Computed values

compound; symmetry; case; theory; result; measured
rhombohedral La2SbS(10-14) surface; R-3m; -; r2SCAN+rVV10; γ_surf 0.71 J/m2; -
TlVMoO6; P-1; -; DFT-PBEsol; magnetic moment per atom 0.00 μB/atom; -
hexagonal Ba3Nb6Si4O26; P-62m; -; r2SCAN, with faces that a learned potential relaxed and DFT didn't; formation energy of a 5 nm nanoparticle from MLIP-relaxed slabs (no DFT relaxation) -2.944 eV/atom; -
cubic Na3Al2V3O12 (sodium aluminum vanadium oxide); Ia-3d; -; DFT-PBEsol; magnetic moment per atom 0.00 μB/atom; -
monoclinic ZnTa3S6 (zinc tantalum sulfide); P21/m; (0 2 1)-oriented surface; DFT-PBEsol; WF 5.01 eV; -
orthorhombic ScNi2Pt9CuZn3(0 2 1) surface; Pmmm; -; DFT (r2SCAN); γ_surf 1.90 J/m2; -
cubic Ni2GaSi3 (nickel gallium silicide); Pn-3m; interstitial hydrogen; DFT (r2SCAN); "binding energy of a single interstitial H atom -1.27 eV; relaxation volume of one H interstitial 3.7 Å3; change in the cell's net magnetic moment due to a single hydrogen interstitial 0.00 Bohr magnetons"; -
BaSr2Ge3O9; P-1; -; DD-r2SCANH with spin-orbit coupling; computed band-gap energy 6.83 eV; -
tetragonal Mg4Zn2As2Te3(1 1 6) surface; I-4m2; -; r2SCAN+rVV10; γ_surf 0.58 J/m2; -
CsSc4Se6; P2/m; -; DFT-PBEsol; bulk modulus 36 GPa; -
monoclinic MoSi2O6; C2/c; -; r2SCAN+U; magnetic moment per atom 0.22 μB/atom; -
orthorhombic YOF(1 0 0) surface; Pnma; -; DFT (r2SCAN); ionization potential (IP) 6.47 eV; -
monoclinic CsNaSr6Nb16O32; Pm; -; DFT (r2SCAN); magnetic moment per atom 0.00 μB/atom; -
tetragonal Ta3Co2Sb2 (tantalum cobalt antimonide); I4/mmm; (0 0 1)-oriented surface; DFT (r2SCAN); γ_surf 0.05 J/m2; -
monoclinic intermetallic BaPdPt2; C2/m; -; DFT (r2SCAN); "density 12.21 g/cc; formation energy ΔEcp relative to the most competing phases 45 meV/atom; E_coh 5.02 eV/atom; electronic DOS g(EF) 0.42 per eV per atom"; -
cubic Sc2Mo3O12 (scandium molybdenum oxide); Ia-3d; -; DFT (r2SCAN); mean atomic volume 16.6 Å³/atom; -
tetragonal Y2BiO2 (yttrium bismuth oxide); I4/mmm; (1 0 3)-oriented surface; DFT (r2SCAN); WF 3.55 eV; -
orthorhombic SrYAl3O7 (strontium yttrium aluminum oxide); Cmm2; site: Sr; an estimate of Ce³⁺'s light (r2SCAN+U ΔSCF and a learned potential's force constants, scaled to measurement); estimated photon energy of 5d → 4f emission from trivalent cerium 3.29 eV; -
tetragonal PbO (lead oxide); P4/ncc; -; DFT (r2SCAN); "density 7.33 g/cc; formation energy ΔEcp relative to the most competing phases 22 meV/atom; E_coh 4.03 eV/atom"; PbO (phase not stated): density = 9.53 g/cm³, cohesive energy = 662 kJ/mol (heats of formation)
monoclinic ZrTa3C3As2; P2/m; -; DFT (r2SCAN); formation energy per atom -0.64 eV/atom; -
monoclinic MgMn3Au2Te12 (magnesium manganese gold telluride); P21; -; DFT (r2SCAN); formation energy per atom -0.29 eV/atom; -
triclinic Ni4In2RhRuO12; P1; -; DFT (r2SCAN); "shear modulus 80 GPa; elastic modulus (E) 210 GPa"; -
Sc2MoO6; P2/c; -; DFT (r2SCAN); computed band-gap energy 2.82 eV; -
monoclinic GaAl3N4 (gallium aluminum nitride); Pm; (0 1 0)-oriented surface; DFT (r2SCAN); γ_surf 2.37 J/m2; -
perovskite SrIrO3(0 0 1) surface; -; -; DFT (r2SCAN); WF 3.36 eV; SrIrO3 (orthorhombic perovskite, Pnma): work function = 5.3 eV (film, XPS secondary electron cut-off)
tetragonal KLiMn2As2 (potassium lithium manganese arsenide); P4/nmm; -; DFT (r2SCAN); "shear modulus 26 GPa; elastic modulus (E) 62 GPa"; -
monoclinic Ba3Cd4O7 (barium cadmium oxide); C2/m; -; hybrid DFT (HSE06); computed band-gap energy 1.94 eV; -
monoclinic GaAl15C4O16; Pm; -; hybrid DFT (HSE06); computed energy gap including spin-orbit interaction 5.10 eV; -
orthorhombic intermetallic TaPtAl; Imma; -; DFT (r2SCAN); formation energy per atom -0.74 eV/atom; -
monoclinic B11N10; P2/m; no spin; DFT (r2SCAN); "density 2.14 g/cc; E_coh 6.73 eV/atom"; -
tetragonal ThPa3C4 (thorium protactinium carbide); P4/mmm; -; r2SCAN+rVV10; mean atomic volume 17.0 Å³/atom; -
trigonal intermetallic ScHfRe3Al; P-3m1; -; DFT (r2SCAN); mean atomic volume 17.0 Å³/atom; -